Cd5ZnO6 (C2/m), (010) surface, 4.9 Å film / HISS / calculated band gap: 0.7 eV [experiment: Cd5ZnO6 (alloy, Fm-3m): band gap = 1.09 eV (film, ARPES)]
RuW4V5 (#123), (101) facet, slab thickness = 8.9 Å / HSE12s+SOC / calculated band gap: 0.0 eV
Cu4Si (#87) / DFT (PBEsol) / calculated band gap: 0.0 eV
TaN (P63/mmc) / HSE12s / calculated band gap: 0.0 eV [experiment: TaN (ε, hexagonal B35): band gap = 0 eV (a metal, no gap)]
Al2CuTi (#166), (11-20) facet, slab thickness = 4.2 Å / hybrid DFT (HSE06) / calculated band gap: 0.0 eV
Zr2O (#58), (001) facet, slab thickness = 9.6 Å / hybrid DFT (HSE06) / calculated band gap: 0.0 eV
TlI-type thallous bromide, atomically thin sheet, 1-layer / DFT (LDA) / calculated band gap: 2.8 eV [experiment: bulk TlBr (CsCl type, Pm-3m): band gap = 2.68 eV]
Sr2Pd2Ga (Fdd2) / DFT (PBEsol) / calculated band gap: 0.0 eV
Pb3STeSe (#5) / TPSSh / calculated band gap: 0.8 eV
AgTa2F12 (#2), atomically thin sheet, 2L / HSE06+D3(BJ) / calculated band gap: 0.0 eV
RhVAs, film, in (100) orientation,, ~12 Å thick, outermost As replaced by Bi / DFT (r2SCAN) / calculated band gap: 0.0 eV
SrIn2Bi, (100) film, about 10 Å thick (on the ordered crystal's own axes), with Al for the outermost In / hybrid DFT (HSE06) / calculated band gap: 0.0 eV
CuSrO6I (#149), (11-20) facet, slab thickness = 5.1 Å / r2SCAN+D4 / calculated band gap: 0.8 eV
BeMg5S3Te3 (#8) / rSCAN / calculated band gap: 2.8 eV
Zr4I4Br3Cl (#1) / HSE06+D3(BJ) / calculated band gap: 0.7 eV
ZnPt2ScLa (#119), (100) facet, slab thickness = 6.1 Å / hybrid DFT (HSE06) / calculated band gap: 0.0 eV
NiMnCaP2 (#119) / DFT (LDA) / calculated band gap: 0.0 eV
BiCoZr3 (#11), (100) facet, slab thickness = 13.5 Å / HSEsol / calculated band gap: 0.0 eV
Sc4SeS3Te2 (#8) / r2SCAN+rVV10 / calculated band gap: 0.5 eV
Mn4Pd8MgInBi2 (C2/m) / PBEsol+DMFT / calculated band gap: 0.0 eV
cadmium(II) sulfide (#59), (010) facet, slab thickness = 12.7 Å / hybrid DFT (HSE06) / calculated band gap: 2.5 eV [experiment: bulk CdS (P63mc): band gap = 2.4 eV (295 K)]
PtRh2Fe (#119), (100) facet, slab thickness = 5.7 Å / DFT (r2SCAN) / calculated band gap: 0.0 eV
MgIrZn, (110) film, about 9 Å thick, with Al for the outermost Mg / DFT (PBEsol) / calculated band gap: 0.0 eV
Ga2PBi (#122), (110) facet, slab thickness = 4.2 Å / SCAN / calculated band gap: 1.3 eV
Ta2La3N6, film, in (101) orientation,, ~12 Å thick / hybrid DFT (HSE06) / calculated band gap: 0.0 eV
Ba2Ca2Sn2As3P (Cm) / DFT (LDA) / calculated band gap: 0.3 eV
TaVN (P3m1), (11-20) surface, 7.5 Å film / hybrid DFT (HSE06) / calculated band gap: 0.0 eV
Pd5Pt2Fe2 (#12) / vdW-DF / calculated band gap: 0.0 eV
Pd2Sc2Ge (#15), (110) facet, slab thickness = 9.5 Å / hybrid DFT (HSE06) / calculated band gap: 0.0 eV
GaInRh3S2 (#166) / hybrid DFT (HSE06) / calculated band gap: 0.0 eV
Pt4Pd3 (Immm) / r2SCAN+SOC / calculated band gap: 0.0 eV
RhHfAs (#189), (10-10) facet, slab thickness = 17.2 Å / r2SCAN+D3(BJ)-ATM / calculated band gap: 0.0 eV